Experimentally, BaAl2S4 (cubic, Pa-3) has a band gap of 4.1 eV.
Q: What does G0W0@r2SCAN give for BaAl2S4 (space group Ama2, #40) (start: r²SCAN)?
A: The lowest direct Eg^QP (G0W0 from r2SCAN) is 5.59 eV and the G₀W₀/r²SCAN gap difference Eg(direct) − Eg(fundamental) is 0.02 eV.

Q: What does G0W0@r2SCAN give for Ra3Cd2O3S2 (space group R3m) (start: r²SCAN)?
A: The lowest direct Eg^QP (G0W0 from r2SCAN) is 3.27 eV and the G₀W₀/r²SCAN gap difference Eg(direct) − Eg(fundamental) is 0.47 eV.

Q: What does G0W0@r2SCAN give for Li2SnN2 (space group P-3m1, #164) (start: r²SCAN)?
A: The lowest direct Eg^QP (G0W0 from r2SCAN) is 3.69 eV and the G₀W₀/r²SCAN gap difference Eg(direct) − Eg(fundamental) is 0.27 eV.

In experiments on Li3PO4 (Pnma), the optical gap is 8.16 eV (single crystal, 293 K, optical absorption edge at K = 100 cm-1).
Q: What does G0W0@r2SCAN give for beta-Li3PO4 (space group Pmn21, #31)?
A: The lowest direct Eg^QP (G0W0 from r2SCAN) is 10.02 eV and the G₀W₀/r²SCAN gap difference Eg(direct) − Eg(fundamental) is 0.12 eV.

Task: estimate the G0W0@r2SCAN result for Hg2SnSe4 (space group I-4, #82).
Answer: lowest direct Eg^QP (G0W0 from r2SCAN) 1.08 eV and G₀W₀/r²SCAN gap difference Eg(direct) − Eg(fundamental) 0.00 eV

Task: estimate the G0W0@r2SCAN result for Li3PS4 (space group P-43m, #215) (start: r²SCAN).
Answer: lowest direct Eg^QP (G0W0 from r2SCAN) 5.86 eV and G₀W₀/r²SCAN gap difference Eg(direct) − Eg(fundamental) 0.10 eV

Q: What does G0W0@r2SCAN give for scheelite-type HfGeO4?
A: The lowest direct Eg^QP (G0W0 from r2SCAN) is 6.91 eV and the G₀W₀/r²SCAN gap difference Eg(direct) − Eg(fundamental) is 0.10 eV.

Task: estimate the G0W0@r2SCAN result for Pb4Te3Se (space group R3m, #160) (start: r²SCAN).
Answer: lowest direct Eg^QP (G0W0 from r2SCAN) 0.75 eV and G₀W₀/r²SCAN gap difference Eg(direct) − Eg(fundamental) 0.00 eV

Task: estimate the G0W0@r2SCAN result for RhNbO4 (space group I41md, #109) (start: r²SCAN).
Answer: lowest direct Eg^QP (G0W0 from r2SCAN) 1.98 eV and G₀W₀/r²SCAN gap difference Eg(direct) − Eg(fundamental) 0.01 eV

Q: What does G0W0@r2SCAN give for Ba3OsON4 (space group I4/mcm) (start: r²SCAN)?
A: The lowest direct Eg^QP (G0W0 from r2SCAN) is 2.61 eV and the G₀W₀/r²SCAN gap difference Eg(direct) − Eg(fundamental) is 0.01 eV.

Measurements on K2PdCl4 (P4/mmm) find an optical gap of 1.83 eV (single crystal, 8 K, optical absorption).
Task: estimate the G0W0@r2SCAN result for K2PdCl4 (space group P4/mmm, #123) (start: r²SCAN).
Answer: lowest direct Eg^QP (G0W0 from r2SCAN) 4.25 eV and G₀W₀/r²SCAN gap difference Eg(direct) − Eg(fundamental) 0.24 eV

Q: What does G0W0@r2SCAN give for BaCu2O4 (space group Fmmm, #69) (start: r²SCAN)?
A: The lowest direct Eg^QP (G0W0 from r2SCAN) is 2.99 eV and the G₀W₀/r²SCAN gap difference Eg(direct) − Eg(fundamental) is 0.37 eV.

When SrHfO3 (Pnma) is measured, the band gap is 6.1 eV (film, spectroscopic ellipsometry).
Q: What does G0W0@r2SCAN give for SrHfO3 (space group R-3) (start: r²SCAN)?
A: The lowest direct Eg^QP (G0W0 from r2SCAN) is 6.74 eV and the G₀W₀/r²SCAN gap difference Eg(direct) − Eg(fundamental) is 0.05 eV.

Q: What does G0W0@r2SCAN give for Lu(OH)Cl2 (space group P21/m, #11) (start: r²SCAN)?
A: The lowest direct Eg^QP (G0W0 from r2SCAN) is 7.76 eV and the G₀W₀/r²SCAN gap difference Eg(direct) − Eg(fundamental) is 0.12 eV.

Experiment gives PbS (rocksalt, Fm-3m) a smallest direct gap of 0.41 eV (300 K).
Task: estimate the G0W0@r2SCAN result for PbS (space group Cmcm) (start: r²SCAN).
Answer: lowest direct Eg^QP (G0W0 from r2SCAN) 1.83 eV and G₀W₀/r²SCAN gap difference Eg(direct) − Eg(fundamental) 0.06 eV

Task: estimate the G0W0@r2SCAN result for RbPF6 (space group P63mc, #186) (start: r²SCAN).
Answer: lowest direct Eg^QP (G0W0 from r2SCAN) 13.28 eV and G₀W₀/r²SCAN gap difference Eg(direct) − Eg(fundamental) 0.00 eV